crystal, symmetry, case, experiment, method, remark, result
tetragonal TiSiO4 (titanium orthosilicate), "I41/a, #88", +1.5% strain applied along the [110] axis, -, revTPSS, doubtful, CBM effective mass 3.62 m_0
monoclinic In4SiS4, "Cc, #9", "uniaxial ε_[010] = +2%, ε_⊥ = 0", -, SevenNet-l3i5 (machine-learned potential), -, strain energy 0.644 meV per atom; uniaxial tensile stress (negative in compression) 0.363 GPa
monoclinic W3Ta2TiAl2, "Pm, #6", -, -, optPBE-vdW, -, ΔH_f -0.1 eV per atom
TiTa2Al2, P4/mbm, on the lattice of TiMo2Al2, -, r²SCAN+SOC, -, electronic density of states near the Fermi level (within about 0.2 eV) 0.578 states/eV per atom
cubic CrIr7, "Fm-3m, #225", "(111) biaxial strain, ε_∥ = +3%, ε_⊥ = 0", -, DFT (PBEsol), -, magnetization M 0.2 μB/atom
trigonal SnZnSe2, "P3m1, #156", at 2 GPa, -, vdW-DF2, -, mean atomic volume 29 Å³ per atom
rhombohedral PbCdSTe, "R3m, #160", +1.5% (0001) biaxial strain, -, hybrid DFT (HSE06), -, lattice constant a 4.315 Å; cell length c 40.89 Å; mass density 7.242 g cm⁻³; average nearest-neighbor distance 2.970 Å; shortest Cd nearest-neighbour distance 2.843 Å; d_max from Cd to its first coordination shell 3.048 Å
tetragonal Ca2SnO4 (calcium orthostannate), "I4/mmm, #139", -, Ca2SnO4 (Pbam): volume = 13.02 Å³/atom (diffraction), rigid-ion Morse (force field), -, mean atomic volume 14 Å³ per atom